First-principles data

HSE12s gives SrTiNb2O8 [C2/m] (with the lattice vectors of SrGeNb2O8) (remark: without LO-TO splitting) a highest Γ-point phonon frequency of 970 cm-1.

HSE06 predicts that ZrScFePd [I4/mmm] has a D(E) averaged from about 0.4 eV below to about 0.4 eV above E_F of 0.551 states/eV per atom, a spin polarisation of the electronic states near the Fermi level of -1.52 % and a highest spin magnetic moment among all atomic sites of 2.818 μ_B.

WC gives Na3SbS2Se2 [Fmm2] (remark: doubtful: it includes the strain energy of another functional's geometry) a formation enthalpy of -0.75 eV atom⁻¹.

r²SCAN+rVV10 gives CoC2N2SeS [Cm] a calculated E_gap of 0.70 eV.

PBEsol predicts that HfSc3In4 [I4/mmm] has a K_0 of 83 GPa.

HSE06 gives Sc6SiGe2Se3 [C2/m] a D(E) averaged from about 0.4 eV below to about 0.4 eV above E_F of 0.148 states/eV per atom and a Γ-point frequency of the computational cell's topmost phonon branch of 330.8 cm-1.

r2SCAN gives PbSnS3 [C2/m] (remark: without LO-TO splitting) a highest Γ-point phonon frequency of 347 cm-1.

AM05 predicts that ScAlSi [P-62m] (remark: doubtful: it includes the strain energy of another functional's geometry) has a formation enthalpy of -0.60 eV atom⁻¹.

SevenNet-0 (machine-learned potential) predicts that Cd3Se2Te [P3m1] (+3% biaxial strain parallel to (0001)) has a lowest Γ-point phonon frequency excluding acoustic modes (imaginary reported as negative) of 18.85 cm-1.

rev-vdW-DF2 predicts that Ta5Hg [P4/mmm] has a formation enthalpy of 0.22 eV atom⁻¹.

r2SCAN gives Mg2ZnCdSe4 [I-4] a calculated lowest direct band-gap energy E_dir of 2.325 eV.

PBEsol gives Tl2HSBr [P21/m] (under uniaxial strain of -2% in the [100] direction) a static dielectric constant κ of 31.5.

rVV10 gives LaY2F3At6 [Cm] (remark: without LO-TO splitting) a highest Γ-point phonon frequency of 263 cm-1.

PBEsol gives Ba2SrO3 [Immm] a K_0 of 81 GPa.

LDA gives La2RhPtGa6 [Amm2] a calculated E_gap of 0.00 eV.

HSE06 predicts that ordered AuMg0.5Zn0.5 [P4/mmm] (with the lattice vectors of Au2AgZn) has a lowest Γ-point phonon frequency excluding acoustic modes (imaginary reported as negative) of 55.34 cm-1.

r2SCAN gives Ta3MoGa2C2 [P3m1] a formation enthalpy of -0.49 eV atom⁻¹.

B3PW91 predicts that Bi2Ge2O7 [C2/m] (with the lattice vectors of Bi2Si2O7) has a calculated E_gap of 3.50 eV.

LDA predicts that Ta4TiC2N3 [P3m1] has a calculated E_gap of 0.00 eV.

PBEsol gives BaCuP [P63/mmc] a lowest Γ-point phonon frequency excluding acoustic modes (imaginary reported as negative) of 72.59 cm-1.

LDA gives CsRbHfCl4Br2 [I-4m2] a formation enthalpy of -2.13 eV atom⁻¹.

MS2 gives ZrPdAg2 [I4/mmm] a V/N of 17.2 Å³ per atom.

r²SCAN+D3(BJ) predicts that Cs2TaOCl5 [I4mm] has a direction-averaged hole mass m_h (harmonic mean) of 1.831 m₀.

PBEsol gives MgZn2SbS4 [I-42m] (remark: without LO-TO splitting) a highest Γ-point phonon frequency of 330 cm-1.

TM predicts that Ba2SrCu3O6 [C2/m] (remark: doubtful: it includes the strain energy of another functional's geometry) has a mixing enthalpy with respect to P4/mmm SrCuO2 and P4/mmm BaCuO2 of 10.04 meV atom⁻¹.

PBEsol predicts that RbAlCl6 [P1] (remark: doubtful) has an electron effective mass m* of 3.45 m₀.

SevenNet-l3i5 (machine-learned potential) gives InAl4Sb2P3 [Cm] a V/N of 25.4 Å³ per atom.

r2SCAN predicts that SrCu2SiS4 [I-42m] has a direction-averaged hole mass m_h (harmonic mean) of 0.749 m₀.

PBEsol predicts that Cu2HgIn2Se5 [Cm] has a Debye temperature derived from elastic moduli of 205.7 K.

r2SCAN gives Ca2Nb2O7 [Cmc21] a formation enthalpy of -3.18 eV atom⁻¹. Experiment gives Ca2Nb2O7 (P21) a formation enthalpy of -3346 kJ/mol (298.15 K).

PBEsol predicts that Mg2NiCu [P4/mmm] has a c13 of 78.43 GPa, a c33 of 99.36 GPa, a c44 of 73.68 GPa, a directionally averaged bare plasma frequency of 6.859 eV, an in-plane Drude plasma frequency of 6.817 eV and a Drude plasma frequency for light polarized along c of 6.940 eV.

optB86b-vdW gives Au4SnIn [Cmmm] a D(E) averaged from about 0.2 eV below to about 0.2 eV above E_F of 0.338 states/eV per atom.